First-principles data

crystal, space group, system, method, remark, result, measured
HgF2 (mercury difluoride), Fm-3m, -, revPBE, -, computed energy band gap 1.01 eV, -
otavite (cadmium(II) carbonate), R-3c, -, "PBEsol, Reuss's bound at 300 K, on the crystal relaxed again in that", -, B0 91 GPa, bulk modulus 97 GPa
B2 TiRu, Pm-3m, -, "BEEF-vdW, with its ensemble's spread", -, heat of formation -0.76 eV per atom, formation enthalpy -154 kJ/mol (calorimetry)
CsCl-type LuPd, -, -, r2SCAN, -, lattice parameter a 3.416 Å, a = 3.415 Å (CsCl type)
Hg3AsS4Cl, P63mc, -, vdW-DF-cx, -, lattice parameter a 7.477 Å; unit cell dimension c 8.855 Å, "a = 7.451, c = 9.003 Å (hexagonal)"
B2 ruthenium monoaluminide, -, -, OFR2, -, B0 222 GPa, bulk modulus 208 GPa
Mg2Cu, Fddd, -, HSE06+D3, -, lattice parameter a 5.152 Å; cell length b 8.840 Å; unit cell dimension c 17.860 Å, "a = 9.07 Å (oF48, on the paper's own axes)"
scheelite-type calcium molybdenum oxide, -, at the r2SCAN geometry, "AFQMC, under hydrostatic pressure", "in a supercell of 12 atoms, carried to the infinite crystal by the RPA", B0 91 GPa, "bulk modulus 81.92 GPa (293 K, adiabatic, Hill average from single-crystal elastic constants)"
Mn2Mo3O8, P63mc, -, PBE+D3, D3 may have made this false, lattice parameter a 5.791 Å; unit cell dimension c 10.136 Å, "a = 5.798, c = 10.271 Å (single crystal, 300 K, single-crystal X-ray diffraction)"
Fe2Mo3O8, P63mc, -, HSE06, -, computed energy band gap 2.04 eV, "band gap 1.08 eV (300 K, ellipsometry)"
alunite (KAl3(SO4)2(OH)6), -, -, revPBE+D3, -, heat of formation -1.80 eV per atom, formation enthalpy -5169.7 kJ/mol (298.15 K)
half-Heusler ZrCoSb, F-43m, -, r2SCAN+D4, -, stiffness matrix element C33 299 GPa; stiffness matrix element C44 74.3 GPa; stiffness matrix element C66 74.3 GPa, -